Relaxed structures from a DFT study of Re on Al's site in AlAs (F-43m)

They can include metastable forms and reference structures, such as a clean host or a free molecule. Learned potentials proposed many of the starting structures, and made any amorphous part.

A periodic cell (Al26As27Re, charge +1, net moment 1 μB), relaxed in HSE06 with forces of up to 0.16 eV/Å left:
54
Lattice="-8.5181 0 8.5181 0 8.5181 8.5181 -8.5181 8.5181 0" pbc="T T T"
Al -2.843 2.844 0.041
Al -5.645 5.653 0.028
Al -5.684 2.848 2.841
Al -0.04 2.85 2.849
Al -2.853 0.052 2.855
Al -8.494 5.659 2.866
Al -2.848 5.679 2.851
Al -5.669 8.5 2.851
As -4.257 4.253 4.26
As -7.101 7.106 4.266
As -9.927 9.939 4.277
Al -5.666 0.051 5.664
Al -8.479 2.848 5.672
Al -11.352 5.689 5.687
Al -5.671 5.678 5.666
Al -0.027 5.662 5.655
Al -8.513 8.514 5.696
Al -2.844 8.498 5.671
Al -11.351 11.362 5.679
Al -5.684 11.355 5.686
As -7.092 4.278 7.091
As -9.933 7.098 7.104
As -4.271 7.104 7.095
As -12.757 9.941 7.102
As -7.098 9.945 7.103
As -9.933 12.78 7.101
Al -5.672 2.847 8.478
Al -8.517 5.677 8.518
Al -2.869 5.658 8.488
Al -11.345 8.515 8.521
Al -5.69 8.515 8.517
Al -8.517 11.356 8.519
Re -8.513 17.001 8.522
As -9.943 4.279 9.945
As -12.767 7.105 9.94
As -7.103 7.099 9.932
As -15.661 9.918 9.891
As -9.937 9.945 9.934
As -4.279 9.943 9.936
As -12.791 12.767 9.943
As -7.102 12.782 9.935
As -9.935 15.634 9.916
Al -5.684 5.689 11.349
Al -8.52 8.515 11.342
Al -11.352 11.355 11.349
As -9.935 7.106 12.768
As -7.107 9.941 12.759
As -12.775 9.959 12.779
As -15.607 12.771 12.767
As -9.95 12.768 12.79
As -12.777 15.624 12.777
As -12.76 12.764 15.608
As -15.619 15.631 15.639
As -9.89 9.912 15.669

A periodic cell (Al26As27Re, charge +2, net moment 2 μB), relaxed in DD-RSH-CAM:
54
Lattice="-8.5181 0 8.5181 0 8.5181 8.5181 -8.5181 8.5181 0" pbc="T T T"
Al -2.854 2.86 0.064
Al -5.641 5.648 0.057
Al -5.677 2.85 2.844
Al -2.846 5.68 2.849
Al -2.872 0.075 2.872
Al -0.059 2.863 2.856
Al -8.467 5.649 2.875
Al -5.658 8.487 2.859
As -4.258 4.263 4.26
As -7.097 7.11 4.268
As -9.928 9.939 4.282
Al -5.646 0.075 5.646
Al -0.055 5.65 5.644
Al -2.84 2.848 5.675
Al -8.462 2.859 5.666
Al -11.342 5.686 5.694
Al -5.672 5.68 5.669
Al -8.513 8.515 5.696
Al -2.856 8.486 5.662
Al -5.689 11.345 5.691
As -7.102 4.287 7.098
As -9.935 7.106 7.101
As -4.273 7.112 7.095
As -12.751 9.939 7.105
As -7.101 9.94 7.101
As -9.93 12.766 7.104
Al -5.661 2.864 8.451
Al -2.876 5.649 8.456
Al -8.518 5.699 8.518
Al -11.339 8.515 8.523
Al -5.696 8.516 8.515
Al -8.516 11.341 8.52
Re -8.51 16.97 8.526
As -9.935 4.287 9.937
As -12.765 7.11 9.941
As -7.101 7.106 9.935
As -15.667 9.912 9.881
As -9.935 9.941 9.935
As -4.283 9.941 9.931
As -12.783 12.77 9.947
As -7.104 12.768 9.934
As -9.944 15.631 9.935
Al -5.693 5.688 11.343
Al -8.521 8.516 11.34
Al -11.346 11.345 11.348
As -9.939 7.112 12.766
As -7.107 9.941 12.755
As -12.776 9.959 12.779
As -15.606 12.77 12.772
As -9.948 12.769 12.785
As -12.776 15.607 12.778
As -12.768 12.768 15.607
As -15.613 15.631 15.616
As -9.878 9.898 15.683

A periodic cell (Al26As27Re, charge +1, net moment 1 μB), relaxed in DD-RSH-CAM with forces of up to 0.14 eV/Å left:
54
Lattice="-8.5181 0 8.5181 0 8.5181 8.5181 -8.5181 8.5181 0" pbc="T T T"
Al -2.83 2.838 0.037
Al -5.65 5.656 0.032
Al -5.681 2.844 2.846
Al -0.036 2.848 2.847
Al -2.84 5.684 2.849
Al -5.67 8.507 2.849
Al -2.85 0.045 2.852
Al -8.489 5.665 2.855
As -4.258 4.264 4.259
As -7.1 7.111 4.26
As -9.929 9.938 4.273
Al -5.668 0.044 5.668
Al -8.486 2.846 5.674
Al -2.837 2.844 5.674
Al -11.35 5.682 5.688
Al -5.678 5.683 5.67
Al -0.032 5.667 5.665
Al -8.513 8.516 5.692
Al -2.845 8.507 5.673
Al -5.679 11.352 5.69
As -7.101 4.28 7.094
As -9.938 7.103 7.1
As -4.269 7.107 7.091
As -12.762 9.944 7.099
As -7.097 9.942 7.102
As -9.935 12.772 7.1
Al -5.684 2.842 8.48
Al -8.518 5.689 8.519
Al -2.864 5.661 8.483
Al -11.352 8.516 8.52
Al -5.683 8.517 8.518
Al -8.517 11.35 8.519
Re -8.512 16.993 8.521
As -9.936 4.28 9.942
As -12.769 7.106 9.944
As -7.097 7.103 9.936
As -15.662 9.909 9.895
As -9.939 9.942 9.933
As -4.274 9.945 9.938
As -12.79 12.768 9.933
As -7.099 12.774 9.937
As -9.936 15.636 9.909
Al -5.684 5.683 11.349
Al -8.521 8.517 11.344
Al -11.355 11.353 11.347
As -9.936 7.112 12.776
As -7.107 9.939 12.765
As -12.775 9.956 12.778
As -15.611 12.773 12.776
As -9.944 12.772 12.78
As -12.777 15.62 12.778
As -12.76 12.765 15.62
As -15.618 15.631 15.647
As -9.889 9.902 15.665

A periodic cell (Al26As27Re, charge +4), relaxed in DD-RSH-CAM with forces of up to 0.18 eV/Å left:
54
Lattice="-8.5181 0 8.5181 0 8.5181 8.5181 -8.5181 8.5181 0" pbc="T T T"
Al -2.92 2.934 0.103
Al -5.628 5.636 0.089
Al -2.894 0.081 2.898
Al -5.667 2.857 2.851
Al -0.092 2.918 2.909
Al -8.435 5.636 2.888
Al -2.855 5.672 2.86
Al -5.616 8.437 2.903
As -4.255 4.251 4.262
As -7.1 7.104 4.284
As -9.915 9.914 4.286
Al -5.619 0.082 5.621
Al -8.42 2.933 5.598
Al -0.084 5.633 5.627
Al -2.917 8.431 5.602
Al -2.845 2.85 5.672
Al -11.339 5.702 5.698
Al -5.662 5.67 5.659
Al -8.504 8.505 5.717
Al -5.705 11.347 5.701
As -7.11 4.296 7.111
As -9.936 7.105 7.101
As -4.286 7.107 7.103
As -12.75 9.913 7.12
As -7.099 9.939 7.099
As -9.919 12.748 7.114
Al -5.609 2.919 8.421
Al -2.892 5.63 8.429
Al -8.518 5.721 8.519
Al -11.319 8.507 8.532
Al -5.716 8.51 8.508
Al -8.514 11.317 8.522
Re -8.509 16.978 8.526
As -15.712 9.863 9.834
As -9.923 4.296 9.928
As -12.75 7.106 9.938
As -7.099 7.106 9.936
As -9.936 9.939 9.937
As -4.283 9.915 9.921
As -7.108 12.749 9.928
As -9.909 15.662 9.895
As -12.776 12.786 9.961
Al -5.698 5.698 11.338
Al -8.527 8.511 11.32
Al -11.337 11.347 11.33
As -9.931 7.109 12.752
As -7.116 9.916 12.754
As -12.78 9.996 12.775
As -15.591 12.786 12.78
As -9.971 12.788 12.771
As -12.777 15.594 12.776
As -12.783 12.788 15.587
As -9.821 9.84 15.742
As -15.65 15.665 15.653

A periodic cell (Al26As27Re, charge -2, net moment 2 μB), relaxed in DD-RSH-CAM:
54
Lattice="-8.5181 0 8.5181 0 8.5181 8.5181 -8.5181 8.5181 0" pbc="T T T"
As -7.1 7.091 4.244
As -9.934 9.943 4.239
As -4.258 4.262 4.26
Al -5.678 5.691 5.687
Al -8.515 8.517 5.66
Al -11.365 11.33 5.676
Al -8.496 14.192 5.708
As -7.096 4.267 7.099
As -9.942 7.11 7.097
As -4.234 7.094 7.104
As -12.807 9.941 7.103
As -7.09 9.937 7.094
As -9.947 12.758 7.088
Re -8.525 0.073 8.511
Al -8.516 5.682 8.52
Al -11.381 8.517 8.521
Al -5.652 8.519 8.517
Al -8.517 11.357 8.519
Al -11.317 14.197 8.544
Al -5.716 14.196 8.492
Al -14.221 11.352 8.559
As -9.937 4.267 9.94
As -12.801 7.093 9.934
As -7.091 7.112 9.941
As -9.944 9.937 9.943
As -4.227 9.941 9.935
As -12.777 12.788 9.936
As -7.088 12.76 9.949
As -9.838 15.614 9.856
As -15.616 9.935 9.952
Al -14.218 8.542 11.343
Al -17 11.356 11.342
Al -8.54 14.192 11.331
Al -11.294 16.986 11.305
Al -11.355 5.691 11.351
Al -8.518 8.518 11.378
Al -5.669 11.33 11.361
Al -11.372 11.361 11.372
Al -14.184 14.197 11.368
As -9.933 7.092 12.793
As -12.777 9.926 12.777
As -7.1 9.943 12.8
As -15.613 12.789 12.775
As -9.942 12.788 12.778
As -12.776 15.655 12.778
Al -11.335 8.542 14.211
Al -14.182 11.361 14.183
Al -8.551 11.361 14.213
Al -11.368 14.195 14.189
Al -14.256 16.985 14.253
As -9.948 9.95 15.594
As -12.778 12.788 15.617
As -15.713 15.614 15.702
Al -11.333 11.359 16.999

A periodic cell (Al26As27Re, charge -4), relaxed in DD-RSH-CAM:
54
Lattice="-8.5181 0 8.5181 0 8.5181 8.5181 -8.5181 8.5181 0" pbc="T T T"
Al -6.473 7.956 2.051
As -9.942 9.947 4.225
As -4.253 4.26 4.265
As -7.144 7.044 4.254
Al -8.511 8.514 5.645
Al -5.658 5.733 5.67
Al -11.356 11.316 5.684
As -7.092 4.315 7.067
As -9.949 7.117 7.089
As -4.185 7.13 7.091
As -12.816 9.945 7.096
As -7.073 9.94 7.077
As -9.939 12.767 7.096
Al -5.687 2.91 8.503
Al -8.511 5.697 8.525
Al -11.394 8.514 8.526
Al -5.64 8.512 8.511
Al -8.51 11.344 8.526
Al -11.283 14.236 8.569
Re -16.673 8.647 8.881
As -9.753 15.641 9.838
As -9.969 4.318 9.945
As -12.786 7.047 9.896
As -4.213 9.942 9.938
As -12.712 12.79 9.938
As -7.085 12.772 9.948
As -7.071 7.104 9.964
As -9.959 9.938 9.963
As -15.35 10.291 10.218
Al -11.27 16.952 11.282
Al -8.538 2.917 11.357
Al -11.367 5.734 11.379
Al -8.525 8.511 11.396
Al -5.675 11.333 11.358
Al -14.173 14.144 11.379
Al -8.589 14.149 11.371
Al -11.449 11.272 11.467
As -12.852 9.742 12.705
As -7.096 9.941 12.82
As -9.958 12.709 12.809
As -15.611 12.793 12.843
As -12.769 15.643 12.78
As -9.943 7.128 12.851
Al -14.086 11.274 14.107
Al -11.364 14.159 14.19
Al -11.287 8.723 14.263
Al -8.581 11.306 14.302
Al -16.983 14.236 14.272
Al -14.27 16.949 14.279
As -12.743 12.709 15.6
As -9.722 9.796 15.823
As -15.717 15.643 15.797
Al -11.245 11.305 16.972
Al -14.183 14.153 16.963

A periodic cell (Al26As27Re, charge -3, net moment 1 μB), relaxed in DD-RSH-CAM:
54
Lattice="-8.5181 0 8.5181 0 8.5181 8.5181 -8.5181 8.5181 0" pbc="T T T"
Al -6.491 7.924 2.031
As -7.15 7.043 4.243
As -9.931 9.953 4.235
As -4.251 4.265 4.266
Al -8.507 8.513 5.647
Al -5.653 5.739 5.665
Al -11.353 11.335 5.685
Al -8.55 2.795 5.762
As -7.082 4.318 7.071
As -9.943 7.124 7.095
As -4.189 7.128 7.098
As -7.081 9.937 7.083
As -12.804 9.954 7.108
As -9.936 12.773 7.101
Al -11.27 2.793 8.483
Al -5.652 2.938 8.511
Al -8.514 5.697 8.522
Al -11.391 8.514 8.532
Al -5.648 8.513 8.51
Al -8.508 11.347 8.527
Al -11.271 14.253 8.572
Re -16.712 8.629 8.839
As -12.797 7.045 9.888
As -4.218 9.933 9.941
As -9.756 15.63 9.902
As -9.966 4.319 9.953
As -7.081 7.107 9.955
As -9.952 9.938 9.955
As -12.703 12.819 9.954
As -7.078 12.758 9.957
As -15.384 10.269 10.18
Al -11.282 16.972 11.31
Al -8.531 2.94 11.388
Al -11.372 5.74 11.382
Al -8.525 8.513 11.387
Al -5.665 11.328 11.368
Al -8.586 14.108 11.395
Al -14.174 14.18 11.378
Al -11.453 11.257 11.454
As -12.884 9.727 12.671
As -9.935 7.126 12.846
As -7.094 9.934 12.816
As -9.976 12.688 12.817
As -15.598 12.819 12.85
As -12.759 15.639 12.796
Al -14.101 11.257 14.1
Al -11.32 8.698 14.229
Al -11.352 14.161 14.203
Al -16.982 14.249 14.282
Al -14.245 16.973 14.272
As -12.737 12.687 15.58
As -9.772 9.834 15.774
As -15.653 15.627 15.793
Al -14.159 14.108 16.967

A periodic cell (Al26As27Re, net moment 2 μB), relaxed in DD-RSH-CAM with forces of up to 0.10 eV/Å left:
54
Lattice="-8.5181 0 8.5181 0 8.5181 8.5181 -8.5181 8.5181 0" pbc="T T T"
Al -5.676 2.848 2.844
Al -8.502 5.708 2.843
Al -11.329 8.532 2.832
Al -5.622 8.49 2.899
Al -8.505 11.348 2.852
As -4.251 4.261 4.269
As -7.085 7.099 4.287
As -9.925 9.947 4.274
Al -2.876 8.494 5.639
Al -5.69 0.015 5.703
Al -11.351 5.69 5.685
Al -5.68 5.659 5.701
Al -8.506 8.523 5.695
Al -11.34 11.367 5.691
As -7.101 4.236 7.116
As -9.929 7.104 7.11
As -4.266 7.099 7.103
As -12.763 9.95 7.105
As -7.089 9.954 7.109
As -9.925 12.796 7.107
Re -8.513 0.136 8.519
Al -14.2 5.704 8.536
Al -8.509 5.674 8.525
Al -2.815 5.708 8.518
Al -11.347 8.525 8.529
Al -5.672 8.524 8.525
Al -14.188 11.34 8.537
Al -2.84 11.346 8.511
Al -8.508 11.373 8.528
As -9.922 4.238 9.932
As -7.091 7.103 9.943
As -4.256 9.948 9.947
As -9.93 9.954 9.944
As -12.765 12.796 9.937
As -7.093 12.797 9.95
As -9.862 15.678 9.885
As -12.752 7.098 9.951
As -15.553 9.868 10.014
Al -11.338 5.658 11.354
Al -8.512 8.524 11.358
Al -11.349 11.37 11.363
Al -14.186 14.206 11.365
As -9.934 7.101 12.765
As -7.094 9.948 12.779
As -12.768 9.965 12.786
As -15.612 12.797 12.789
As -9.929 12.799 12.779
As -12.77 15.644 12.785
Al -8.52 5.708 14.213
Al -14.188 11.371 14.208
Al -8.521 11.35 14.194
As -9.996 9.894 15.55
As -12.774 12.8 15.628
As -15.668 15.674 15.69

A periodic cell (Al26As27Re), relaxed in DD-RSH-CAM with forces of up to 0.13 eV/Å left:
54
Lattice="-8.5181 0 8.5181 0 8.5181 8.5181 -8.5181 8.5181 0" pbc="T T T"
Al -2.829 2.842 0.015
Al -5.663 5.681 0.023
Re -8.509 8.515 0.009
Al -2.832 0.025 2.848
Al -5.671 2.849 2.849
Al -8.518 11.362 2.845
Al -8.497 5.681 2.855
As -4.251 4.274 4.267
As -7.087 7.111 4.271
As -9.928 9.95 4.273
Al -5.67 0.025 5.686
Al -8.505 2.844 5.688
Al -11.347 5.686 5.689
Al -5.673 5.685 5.688
Al -0.006 5.683 5.681
Al -8.508 8.524 5.688
Al -11.349 11.367 5.685
As -7.093 4.272 7.106
As -9.929 7.11 7.107
As -4.257 7.112 7.101
As -12.761 9.951 7.107
As -7.091 9.95 7.106
As -9.931 12.782 7.104
Al -5.673 2.842 8.517
Al -8.51 5.685 8.526
Al -2.836 5.684 8.51
Al -11.347 8.525 8.528
Al -5.672 8.525 8.524
Al -8.51 11.365 8.526
As -9.929 4.272 9.944
As -7.092 7.111 9.944
As -15.629 9.913 9.926
As -9.929 9.95 9.945
As -4.259 9.951 9.944
As -12.769 12.785 9.944
As -7.089 12.783 9.948
As -9.906 15.642 9.925
As -12.763 7.111 9.95
Al -11.347 5.685 11.365
Al -5.674 5.687 11.362
Al -14.179 8.523 11.374
Al -8.512 8.525 11.364
Al -11.348 11.365 11.364
As -9.934 7.112 12.781
As -12.769 9.961 12.785
As -7.093 9.951 12.779
As -15.608 12.785 12.785
As -9.931 12.785 12.785
As -12.769 15.626 12.785
Al -11.357 8.524 14.198
Al -14.189 11.365 14.207
As -9.91 9.917 15.644
As -12.768 12.785 15.624
As -15.629 15.641 15.648

A periodic cell (Al26As27Re, charge -1, net moment 3 μB), relaxed in DD-RSH-CAM:
54
Lattice="-8.5181 0 8.5181 0 8.5181 8.5181 -8.5181 8.5181 0" pbc="T T T"
Al -5.66 2.815 2.85
As -9.921 9.941 4.243
As -4.247 4.26 4.263
As -7.086 7.1 4.251
Al -8.522 2.858 5.689
Al -11.355 5.691 5.674
Al -5.664 5.692 5.685
Al -8.502 8.522 5.67
Al -11.354 11.331 5.677
Al -8.508 14.187 5.697
As -7.086 4.277 7.104
As -9.933 7.116 7.099
As -4.228 7.099 7.105
As -12.794 9.941 7.105
As -7.076 9.942 7.096
As -9.933 12.756 7.093
Re -8.499 0.092 8.527
Al -11.329 2.85 8.501
Al -8.506 5.696 8.523
Al -11.366 8.523 8.525
Al -5.646 8.523 8.521
Al -14.2 11.368 8.543
Al -8.504 11.352 8.523
Al -11.32 14.188 8.526
Al -5.691 14.187 8.515
As -9.927 4.278 9.942
As -12.787 7.099 9.939
As -7.079 7.116 9.946
As -9.935 9.943 9.948
As -4.219 9.942 9.941
As -12.768 12.794 9.94
As -9.836 15.585 9.861
As -15.574 9.976 9.995
As -7.079 12.759 9.952
Al -8.507 14.189 11.347
Al -11.281 16.998 11.305
Al -11.349 5.693 11.359
Al -14.189 8.54 11.363
Al -8.509 8.523 11.375
Al -17.011 11.377 11.358
Al -11.357 11.367 11.373
Al -14.172 14.21 11.372
As -9.926 7.1 12.792
As -12.762 9.937 12.784
As -7.091 9.942 12.803
As -15.601 12.796 12.781
As -9.928 12.795 12.783
As -12.764 15.668 12.782
Al -11.335 8.541 14.206
Al -14.171 11.368 14.192
Al -14.249 16.996 14.257
As -9.951 9.974 15.577
As -12.76 12.793 15.623
As -15.697 15.582 15.699

A periodic cell (Al26As27Re, charge -1, net moment 1 μB), relaxed in DD-RSH-CAM with forces of up to 0.12 eV/Å left:
54
Lattice="-8.5181 0 8.5181 0 8.5181 8.5181 -8.5181 8.5181 0" pbc="T T T"
Al -5.671 2.84 2.838
Al -8.511 5.7 2.837
Al -11.314 8.499 2.817
As -4.249 4.26 4.262
As -7.076 7.099 4.272
As -9.935 9.943 4.266
Al -11.35 5.686 5.679
Al -5.671 5.669 5.695
Al -14.214 8.5 5.713
Al -8.504 8.52 5.675
Al -11.34 11.365 5.689
As -7.091 4.248 7.11
As -9.928 7.11 7.104
As -4.248 7.099 7.099
As -12.766 9.944 7.093
As -7.083 9.943 7.1
As -9.922 12.792 7.106
Re -8.522 0.111 8.507
Al -14.199 5.703 8.517
Al -8.507 5.678 8.522
Al -11.358 8.521 8.525
Al -5.656 8.522 8.521
Al -14.189 11.335 8.543
Al -8.505 11.363 8.523
Al -11.324 14.225 8.537
As -9.919 4.247 9.937
As -7.084 7.107 9.941
As -9.93 9.943 9.944
As -4.242 9.942 9.949
As -12.765 12.788 9.94
As -7.088 12.789 9.942
As -9.838 15.668 9.882
As -12.759 7.097 9.952
As -15.582 9.875 9.972
Al -11.334 5.669 11.356
Al -14.164 8.516 11.385
Al -8.507 8.521 11.368
Al -17.005 11.338 11.363
Al -11.348 11.366 11.368
Al -14.178 14.204 11.367
As -9.929 7.1 12.777
As -7.08 9.941 12.781
As -12.765 9.956 12.782
As -15.603 12.789 12.782
As -9.927 12.793 12.78
As -12.765 15.643 12.783
Al -11.367 8.517 14.177
Al -8.522 11.35 14.193
Al -14.177 11.367 14.199
Al -17.011 14.222 14.217
As -9.971 9.917 15.567
As -12.767 12.795 15.622
As -15.673 15.67 15.701
Al -11.349 11.348 17.021

A periodic cell (Al26As27Re, charge +1, net moment 3 μB), relaxed in DD-RSH-CAM:
54
Lattice="-8.5181 0 8.5181 0 8.5181 8.5181 -8.5181 8.5181 0" pbc="T T T"
Al -5.658 5.684 0.036
Al -5.682 2.849 2.836
Al -2.828 5.651 2.834
Al -8.528 11.348 2.849
Al -2.853 0.061 2.854
Al -8.485 5.683 2.863
Al -5.619 8.475 2.901
As -4.258 4.255 4.26
As -7.089 7.098 4.287
As -9.927 9.943 4.28
Al -2.891 8.483 5.624
Al -5.666 0.061 5.663
Al -2.833 2.85 5.684
Al -11.349 5.684 5.688
Al -5.685 5.651 5.689
Al -0.034 5.689 5.661
Al -8.512 8.514 5.697
Al -5.685 11.359 5.688
As -7.112 4.238 7.105
As -9.932 7.096 7.105
As -4.283 7.103 7.089
As -12.757 9.943 7.108
As -7.101 9.949 7.103
As -9.932 12.79 7.103
Re -8.519 0.048 8.518
Al -8.518 5.67 8.518
Al -2.855 5.689 8.48
Al -11.341 8.514 8.524
Al -5.694 8.516 8.515
Al -14.192 11.345 8.504
Al -2.847 11.348 8.522
Al -8.516 11.364 8.52
As -9.928 4.237 9.927
As -12.75 7.098 9.949
As -7.104 7.097 9.931
As -9.934 9.95 9.933
As -4.277 9.945 9.927
As -12.776 12.783 9.935
As -7.101 12.791 9.937
As -9.918 15.646 9.93
As -15.565 9.857 9.993
Al -5.687 5.683 11.348
Al -8.521 8.516 11.339
Al -11.349 11.359 11.35
As -9.945 7.103 12.752
As -7.11 9.945 12.758
As -12.776 9.968 12.778
As -15.615 12.784 12.779
As -9.942 12.786 12.775
As -12.778 15.62 12.777
Al -8.516 11.35 14.184
As -9.989 9.876 15.559
As -12.778 12.785 15.616
As -15.625 15.647 15.635

A periodic cell (Al26As27Re, charge -1, atomic moments summing to 0.6 μB), relaxed in r2SCAN with forces of up to 0.10 eV/Å left:
54
Lattice="-8.5181 0 8.5181 0 8.5181 8.5181 -8.5181 8.5181 0" pbc="T T T"
Al -5.692 5.691 0.005
Al -8.53 5.689 2.845
Al -2.836 5.657 2.846
Al -5.665 8.502 2.872
Al -8.505 11.327 2.858
As -4.262 4.245 4.273
As -7.1 7.088 4.284
As -9.95 9.932 4.275
Al -5.688 5.656 5.7
Al -8.525 8.512 5.69
Al -2.862 8.502 5.67
Al -11.355 11.352 5.699
Al -5.68 11.356 5.689
Al -8.51 14.209 5.703
As -7.106 4.231 7.114
As -9.94 7.088 7.114
As -4.271 7.088 7.109
As -12.779 9.932 7.104
As -7.102 9.935 7.112
As -9.942 12.784 7.109
Re -8.536 0.075 8.516
Al -8.524 5.654 8.531
Al -11.364 8.511 8.529
Al -5.68 8.51 8.532
Al -14.199 11.325 8.548
Al -2.854 11.336 8.514
Al -8.522 11.364 8.53
Al -11.347 14.21 8.543
As -9.94 4.231 9.949
As -7.105 7.088 9.947
As -9.941 9.936 9.95
As -9.877 15.652 9.901
As -12.771 7.089 9.954
As -15.601 9.873 9.977
As -4.266 9.931 9.956
As -12.785 12.778 9.951
As -7.1 12.782 9.953
Al -8.52 8.51 11.372
Al -11.365 11.356 11.373
Al -5.687 11.35 11.365
Al -14.198 14.192 11.375
Al -11.343 17.015 11.353
As -9.943 7.087 12.78
As -12.782 9.943 12.79
As -7.096 9.931 12.786
As -15.619 12.778 12.788
As -9.949 12.782 12.789
As -12.783 15.625 12.79
Al -8.539 11.336 14.196
Al -11.368 14.192 14.206
Al -14.219 17.016 14.228
As -9.983 9.909 15.584
As -12.783 12.781 15.626
As -15.673 15.65 15.69
